Simulation summary

[GW (G0W0@LDA)] rutile stannic oxide (P4_2/mnm, No. 136): calculated band gap = 2.7 eV; vs lab value: band gap 3.6 eV (300 K, optical)
[PBEsol] vacancy-ordered double perovskite rubidium hexabromostannate (Fm-3m, No. 225), -2.25% biaxial strain in the (001) plane: energy relative to the unstrained cell = 2.367 meV/atom, mean in-plane stress, positive in tension = -0.517 GPa
[PET-MAD-S 1.6 (machine-learned potential)] CsKHfF6 (P3m1, No. 156) (remark: without LO-TO splitting): top optical phonon = 570 cm-1
[GW (G0W0@PBE)] InAl2P3 (I-4m2, No. 119): calculated band gap = 2.2 eV
[r2SCAN] BaSrZr2O6 (P4/mmm, No. 123), at 4.5 GPa: volume = 14 Å³/atom
[LDA] Cs2LiMnC6N6 (Fm-3m, No. 225): net moment = 0.1 μB/atom
[LDA (VWN)] MoTe4Br (P-1, No. 2), at 2 GPa: calculated band gap = 0.6 eV
[PBEsol] Ca2LaNbO6 (Fm-3m, No. 225) (remark: without LO-TO splitting): top optical phonon = 855 cm-1
[PBEsol] La4YLuO9 (Cm, No. 8), +0.5% biaxial strain in the (100) plane: mean electron mass = 1.35 m_e
[PBE] calcium titanium oxide (P4mm, No. 99): static permittivity = 21; vs lab value: CaTiO3 (perovskite, Pnma): static permittivity 160 (ceramic, 298 K)
[MACE-MPA-0 (machine-learned potential)] SrGeCO (P3m1, No. 156): volume = 17 Å³/atom
[PBEsol] GeSn5N8 (R-3m): calculated smallest direct gap = 0.301 eV